TaScO4 (space group Pnc2) by HSE => calculated smallest direct gap 5.233 eV
Al4C2Si (space group R3m) by PET-MAD-S 1.6 (machine-learned potential) (remark: doubtful: it relaxed to a cell whose proportions differ from the given one's by over 8%) => elastic constant C44 17.14 GPa
NbTiSr2O6 (space group P4/mmm) by GGA-PBE => energy of formation -3.0 eV per atom
Fe2AsBr (space group P-6m2), at 5 GPa by GGA-PBEsol => density of states within about 0.2 eV of the Fermi level 0.930 states/eV per atom, mean Fermi velocity 2.064 10⁵ m/s, spin polarisation near the Fermi level -51.50 %, largest spin moment on one atom 1.817 μB
PtNbTe4 (space group P2/m) by PBE+D3(BJ) => energy of formation -0.2 eV per atom
K3MoF6 (space group Fm-3m) by HSE06@PBE => largest spin moment on one atom 2.454 μB
Pd3Co (space group P4/mmm), at 4 GPa by WC => density of states within about 0.2 eV of the Fermi level 1.555 states/eV per atom, mean Fermi velocity 2.065 10⁵ m/s, spin polarisation near the Fermi level -56.66 %, largest spin moment on one atom 2.063 μB [experiment: Pd3Co (alloy, Fm-3m) at ambient pressure: ordered moment = 2 μB (for Co, neutron diffuse scattering)]
NbTaO5 (space group Pm) by PET-MAD-S 1.6 (machine-learned potential) => volume 14 Å³ per atom
BaFe2As2O8 (space group R-3) by PBE+U => volume 14 Å³ per atom
In3AsSb2 (space group I-4m2) by GGA-PBE (remark: without LO-TO splitting) => top optical phonon 189 cm⁻¹
MoTiS3Se (space group P3m1) by optB88-vdW => energy of formation -1.1 eV per atom
Ge (space group Ia-3) by GGA-PBEsol => density of states within about 0.2 eV of the Fermi level 0.204 states/eV per atom, energy relative to the P43212 structure 8.35 meV/atom